Calculated properties

[r2SCAN+D3(BJ)] VTe3 (No. 63), under 1 GPa: near-Fermi-level density of states (DOS, window half-width ≈ 0.2 eV) = 0.445 states/eV per atom
[r2SCAN meta-GGA] Zn2Si2P3Sb (No. 5): hole conductivity effective mass (directional harmonic mean) = 0.232 m_0
[HSE06+D3] TiPt2SSe5 (No. 8), lattice parameters set to HfPt2SSe5 values: calculated min. direct gap = 1.211 eV
[HSE06@PBE] GeSiO4 (P-421m), +0.8% biaxial strain in the (100) plane: calculated min. direct gap = 4.804 eV
[GFN1-xTB (tight binding)] TaNb2MoS8 (No. 25), +1% uniaxial deformation along [100], cell otherwise fixed (remark: doubtful: this method may have relaxed the cell to another structure than the given one): near-Fermi-level density of states (DOS, window half-width ≈ 0.4 eV) = 0.717 states/eV per atom, uniaxial stress (+ tensile, − compressive) = 1.197 GPa
[DFT-LDA] PdPtAuZn (No. 139): formation energy per atom = -0.34 eV/atom
[MACE-MPA-0 (machine-learned potential)] Cu2HgSnSe4 (No. 25): average volume per atom = 25.7 Å3/atom [observed: Cu2HgSnSe4 (I-42m): volume = 24.25 Å³/atom (diffraction)]
[GGA-PBEsol] KAuCdS2 (No. 13), under uniaxial strain of +0.5% in the [100] direction: hole conductivity effective mass (directional harmonic mean) = 0.891 m_0, energy relative to the unstrained structure = 0.023 meV/atom, uniaxial stress (+ tensile, − compressive) = 0.115 GPa